Computed values

HISS gives Mn3 Ru1 Si4 Y2 (#115) a calculated E<sub>g</sub> of 0.00 eV. M08-HX predicts that Bi1 Ca2 In1 S5 (#36) has a calculated E<sub>g</sub> of 4.87 eV. HSE06 hybrid DFT predicts that Bi1 K1 N2 (#227) has a calculated E<sub>g</sub> of 0.00 eV. DFT (PBEsol) predicts that cobalt phosphoselenide (#198) (at the lattice parameters of CoPS) has a calculated E<sub>g</sub> of 0.83 eV. HSE03 gives Ag1 Au1 Na2 Te2 (#59) a calculated E<sub>g</sub> of 0.31 eV. TM gives Co1 Ni3 Sn6 Y1 (#8) (-3% biaxial strain in (001), no Poisson relaxation) a calculated E<sub>g</sub> of 0.00 eV. Experimentally, unstrained GeSe2 (amorphous) has an optical gap of 2.24 eV (298 K, approximate). LAK gives germanium(IV) selenide (#122) (+1.6% (001) biaxial strain) a calculated E<sub>g</sub> of 2.25 eV. MS-PBEl predicts that C4 Fe1 O4 (#72) ([100] axis strained uniaxially by +1%) has a calculated E<sub>g</sub> of 2.61 eV. PBEsol+SOC gives Ti2Si2O7 (C2/m) a calculated E<sub>g</sub> of 0.00 eV. vdW-DF2 predicts that Al3 Fe2 Pt1 (#123) has a calculated E<sub>g</sub> of 0.00 eV. HSE06 hybrid DFT predicts that N1 Zn2 (#136) (at the lattice parameters of Co<sub>2</sub>N) has a calculated E<sub>g</sub> of 0.00 eV. B1WC predicts that Cs2 F5 Mn1 (#123) (+0.5% (001) biaxial strain) (remark: not the ground state; doubtful) has a calculated E<sub>g</sub> of 2.62 eV. DFT (PBEsol) gives LaMn3O4 (Pm-3n) a calculated E<sub>g</sub> of 0.00 eV. In the lab, unstrained BeTe (F-43m) shows a band gap of 2.8 eV (indirect). HSE06 hybrid DFT gives beryllium telluride (#216) ([110] axis strained uniaxially by -2.4%) a calculated E<sub>g</sub> of 2.41 eV. MS2 predicts that Ag1 Cu3 In5 (#119) has a calculated E<sub>g</sub> of 0.00 eV. rev-vdW-DF2 predicts that Pb1 Pd1 S2 Te1 (#12) has a calculated E<sub>g</sub> of 0.28 eV. HSE06 hybrid DFT gives Ag1 Bi2 Pd9 (#123) (at 4 GPa) a calculated E<sub>g</sub> of 0.00 eV. DFT (PBEsol) gives Hg1 Pb3 Te4 (#123) (at 6 GPa) a calculated E<sub>g</sub> of 0.00 eV. When SrCl2 (Fm-3m) is measured, the band gap is 7.5 eV (Cl K and L2). vdW-DF3-opt1 predicts that strontium dichloride (#164) has a calculated E<sub>g</sub> of 4.97 eV. HSE06 hybrid DFT gives Zn3Pb5S8 (Pm) a calculated E<sub>g</sub> of 1.64 eV. HSE06 hybrid DFT predicts that Mg1 Pt2 Sc3 (#123) has a calculated E<sub>g</sub> of 0.00 eV. DFT-LDA gives C10H15N3O8 (P1) a calculated E<sub>g</sub> of 4.17 eV. revTPSS predicts that Sr3Y2MoO9 (P-3m1) has a calculated E<sub>g</sub> of 1.96 eV. r2SCAN+SOC predicts that Ge1 In1 Pt5 (#123) has a calculated E<sub>g</sub> of 0.00 eV. DFT (PBEsol) gives As1 P3 S8 Sc4 Se8 (#5) a calculated E<sub>g</sub> of 0.69 eV. HSE06+D3(BJ) gives O4 Sn3 Zn1 (#107) a calculated E<sub>g</sub> of 1.89 eV. HISS predicts that Al1 Ir2 Pt3 (#65) has a calculated E<sub>g</sub> of 0.00 eV. DD-r2SCANH gives I6 In2 Rb1 Y1 (#146) a calculated E<sub>g</sub> of 4.09 eV. HSE06 hybrid DFT gives Fe6 Ge4 Si2 Ti1 (#191) (+3% [1-100] uniaxial strain, lateral dimensions fixed) a calculated E<sub>g</sub> of 0.00 eV. HSE06+D3 predicts that Br3 C1 F3 Ge1 (#12) has a calculated E<sub>g</sub> of 4.91 eV. r2SCAN meta-GGA predicts that Ge1 N4 Sn1 Zn2 (#31) (+2.25% biaxial strain in (010), no Poisson relaxation) has a calculated E<sub>g</sub> of 0.81 eV. HSE06 hybrid DFT predicts that ZnHgAs2P2 (P1) (C2 order with 67% unlike pairs) (remark: doubtful) has a calculated E<sub>g</sub> of 0.64 eV.